Calculated properties

CaRu2Be2 [I4/mmm] by r2SCAN meta-GGA -> net magnetic moment μ 0.37 μB per atom
Pt5InAs [P4/mmm] by DFT (PBE) -> net magnetic moment μ 0.00 μB per atom
elpasolite Cs2KGaF6 by r2SCAN+rVV10 -> D_calc 4.60 g/cm^3, E_hull (compound itself excluded from the hull) -53 meV atom⁻¹, cohesion energy 4.23 eV atom⁻¹
CsCeS2 [R-3m] by r2SCAN meta-GGA -> net magnetic moment μ 0.25 μB per atom
VOs [Pm-3m] by DFT (PBE) -> formation energy from the elements -0.23 eV atom⁻¹
Fe2(NH3)2O3 [P-1] by r2SCAN+rVV10 -> theoretical minimum direct band gap 2.46 eV
LaBiO2Te [Pnma] by r2SCAN meta-GGA -> net magnetic moment μ 0.00 μB per atom
MgSn(CO3)2 [R-3] by r2SCAN meta-GGA -> mean atomic volume 11.4 A^3/atom
half-Heusler HfIrSb [F-43m] by HSE06 hybrid DFT -> theoretical Eg 1.64 eV
MgTiN2 [R-3m] by r2SCAN+rVV10 -> mean atomic volume 9.7 A^3/atom
Na3LaO2(O2) [P6_3/mmc] by r2SCAN meta-GGA -> net magnetic moment μ 0.00 μB per atom
W5IrC4 [R-3m] by r2SCAN meta-GGA -> mean atomic volume 11.4 A^3/atom
YNiIr4 [P-6m2] by r2SCAN meta-GGA -> D_calc 15.42 g/cm^3, cohesion energy 6.61 eV atom⁻¹, N(EF) 0.75 per eV per atom
EuPdAs [P6_3/mmc] by r2SCAN meta-GGA -> D_calc 8.33 g/cm^3, E_hull (compound itself excluded from the hull) -71 meV atom⁻¹, cohesion energy 4.21 eV atom⁻¹, N(EF) 1.29 per eV per atom
Gd3Pt2Au4In3 [I4/mmm] by r2SCAN meta-GGA -> mean atomic volume 20.9 A^3/atom
FeSBr [Pmn21] by r2SCAN+rVV10 -> formation energy from the elements -0.54 eV atom⁻¹
Hg2S [Pnma] by r2SCAN+rVV10 -> D_calc 9.54 g/cm^3, E_hull (compound itself excluded from the hull) 63 meV atom⁻¹, cohesion energy 1.62 eV atom⁻¹
Rb2NiPtF6 [P4/mmm] by r2SCAN+U -> maximum atomic magnetic moment μ_max 1.70 Bohr magnetons, μ0M 0.00 T
CsMnTe2 [I-4m2] by r2SCAN+rVV10 -> net magnetic moment μ 1.00 μB per atom
Y2Sc5Cl10 [Cm] by r2SCAN meta-GGA -> mean atomic volume 26.3 A^3/atom
CsFe2As2 [I4/mmm] by r2SCAN meta-GGA -> net magnetic moment μ 0.00 μB per atom
CsSH [P4mm] by r2SCAN meta-GGA -> mean atomic volume 26.8 A^3/atom
Cs2SnGeI6 [I4/m] by r2SCAN+rVV10 -> theoretical Eg 0.46 eV; vs expt.: Cs2SnGeI6 (alloy, R3m): band gap = 1.5 eV (film, optical absorption)
RbTlAlF5 [P-6m2] by r2SCAN meta-GGA -> formation energy from the elements -3.18 eV atom⁻¹